At the HSE06 level, the Mo-Cu-Al compound Mo4CuAl3 [P3m1] (on the lattice of Ti4CuAl3) shows an average DOS within approximately ±0.2 eV of the Fermi level of 0.606 states/eV per atom. According to r2SCAN+D3(BJ), Ca2CdIBr5 [Cm] (-1.2% uniaxial strain along [010]) has a unit-cell edge length a of 14.71 angstrom, a b of 4.134 angstrom, a cell length c of 9.857 angstrom, a mass per unit volume of 4.086 g/cm³, a ⟨dNN⟩ of 2.864 angstrom and a shortest center-to-vertex distance in the Cd coordination polyhedron of 2.809 angstrom. According to BEEF-vdW, SnMoS3Te [P3m1] has a V/N of 25.4 Å^3/atom. As measured, HgIn2Se4 (I-4) has a volume of 28.00 Å³/atom (diffraction). At the PET-OMAD-S (machine-learned potential) level, HgIn2Se4 [I-4] shows a V/N of 28.2 Å^3/atom. As measured, MoAs2 (C2) has a volume of 16.77 Å³/atom (diffraction). At the PET-MAD-S 1.6 (machine-learned potential) level, molybdenum arsenide (MoAs2) [Fd-3m] shows a V/N of 52.7 Å^3/atom. According to LDA, Sc2VZnN [P4/mmm] has a magnetization M of 0.21 μB/atom. At the r2SCAN level, FeIn [P4/mmm] (remark: doubtful: it relaxed to a cell whose proportions differ from the given one's by over 8%) shows a lowest optical phonon frequency at Γ (imaginary shown as negative) of 154.2 cm⁻¹. According to PET-OMAD-S (machine-learned potential), the Zr-Al-Ga compound ZrAl2Ga [P4/mmm] has a Hill-averaged shear modulus GH of 54.13 GPa, an E_VRH of 136.2 GPa, a single-crystal elastic constant C11 of 156.0 GPa, a single-crystal elastic constant C12 of 73.48 GPa, a single-crystal elastic constant C13 of 62.44 GPa and a single-crystal elastic constant C33 of 139.2 GPa. According to r2SCAN, yttrium zinc germanide (YZn2Ge) [P4/mmm] (+2.4% biaxial strain in the (001) plane, other dimensions held) has a lowest optical phonon frequency at Γ (imaginary shown as negative) of 32.75 cm⁻¹. According to HISS, zirconium manganese cobalt germanide (ZrMnCoGe) [F-43m] has a V/N of 13.3 Å^3/atom. According to r2SCAN, beryllium zinc sulfide (BeZnS2) [Pmc2_1] (remark: without LO-TO splitting) has an ω_max(Γ) of 575 cm⁻¹. Experimentally, BiSeBr (Pnma) has a highest zone-centre phonon of 180 cm⁻¹ (film, Raman). At the LDA level, BiSeBr [P2_1/m] (+1.12% shear strain between [010] and [100]) (remark: without LO-TO splitting) shows an ω_max(Γ) of 186 cm⁻¹.